formula & symmetry & system & method & mean atomic volume [Å^3/atom] & observed \\
\hline
Mg2Cd2SeTe3 & Cm & - & r²SCAN & 32.6 & - \\
Ruddlesden-Popper Ba$_{2}$PbO$_{4}$ & - & - & PET-OMat-S (machine-learned potential) & 18.5 & volume = 17.53 Å³/atom (diffraction) \\
MgSnSTe & P4/mmm & at 1.5 GPa & LDA & 23.8 & - \\
Mg$_{2}$HfTiO$_{6}$ & Pmm2 & - & MACE-MPA-0 (machine-learned potential) & 14.2 & - \\
ilmenite-type CdGeO$_{3}$ & - & - & PBEsol & 11.4 & CdGeO3 (C2/c): volume = 12.98 Å³/atom (diffraction) \\
TiTaWVC$_{2}$ & Pm & - & r²SCAN & 12.5 & - \\
Co$_{2}$Ni$_{2}$GeSi$_{3}$ & Pm & - & GFN1-xTB (tight binding) & 12.9 & - \\
InCu$_{3}$O$_{2}$ & R$\bar{3}$m & - & PET-OMAD-S (machine-learned potential) & 15.3 & - \\
SiO2 & P212121 & - & non-SCC DFTB (tight binding) & 13.5 & volume = 15.57 Å³/atom (diffraction) \\
HfZrSiO$_{6}$ & P3m1 & - & PBE & 10.1 & - \\
NbS2Cl2 & C2/m & - & MACE-MPA-0+D3(BJ) (machine-learned potential) & 21.7 & volume = 21.75 Å³/atom (diffraction) \\
InGa$_{2}$As$_{3}$ & P3m1 & +0.8% equibiaxial strain in (10$\bar{1}$0) & PET-MAD-S 1.6+D3(BJ) (machine-learned potential) & 24.6 & - \\
Na$_{2}$CrP$_{2}$O$_{8}$ & Pba2 & - & PBE+U & 13.7 & - \\
MgCu2S2Se & P3m1 & at 2 GPa & LDA & 18.9 & - \\
Mn$_{6}$FeNi$_{7}$ & P4/mmm & -4.5% equibiaxial strain in (001) & SevenNet-0 (machine-learned potential) & 12.0 & - \\
Ba$_{2}$BiVO$_{6}$ & P4/mmm & - & PBE & 15.2 & - \\
CdAg & Pm$\bar{3}$m & - & r²SCAN & 18.7 & volume = 18.46 Å³/atom (diffraction) \\
AuScGa$_{2}$ & Fm$\bar{3}$m & - & PBE & 18.0 & - \\
Pt$_{4}$AgCuIn$_{2}$ & P4/mmm & - & LDA & 15.3 & - \\
MoNbTi2O8 & C2/m & at 8 GPa & optB88-vdW & 10.8 & - \\
CoNiGeSi & P4mm & +1.5% equibiaxial strain in (100) & PET-OMat-S (machine-learned potential) & 12.3 & - \\
Co$_{2}$PdPtNi$_{2}$ & P3m1 & uniaxial strain ∥ [0001]: -1.6% & EAM (force field) & 12.3 & - \\
YAlGa$_{2}$N$_{4}$ & I$\bar{4}$ & - & PET-OMAD-S (machine-learned potential) & 12.5 & - \\
SbGaAlP$_{3}$ & Imm2 & - & PET-MAD-S 1.6 (machine-learned potential) & 23.4 & - \\
LaRu$_{3}$Si$_{2}$ & P6/mmm & - & PBE+rVV10L & 16.7 & LaRu3Si2 (P63/m): volume = 16.55 Å³/atom (diffraction) \\
Zr2Ti3N5 & C2/m & at 4.5 GPa & MACE-MPA-0 (machine-learned potential) & 10.6 & - \\
ScAlN$_{2}$ & R3m & - & PET-OMat-S+D3(BJ) (machine-learned potential) & 12.4 & - \\
CdZnTe2 & P3m1 & +0.8% uniaxial strain along [1-100] & PBEsol & 31.1 & - \\
CuBiS2 & Pnma & +3.6% biaxial strain in the (001) plane & RPBE & 24.8 & unstrained CuBiS2 (Pnma): volume = 21.81 Å³/atom (diffraction) \\
LiNiO2 & Fd-3m & - & PBEsol & 8.3 & - \\
InGa$_{2}$N$_{2}$Sb & Imm2 & +1% equibiaxial strain in (001) & MACE-MPA-0 (machine-learned potential) & 17.6 & - \\
Sn$_{2}$GeS$_{3}$ & P$\bar{3}$m1 & - & PBEsol & 22.1 & - \\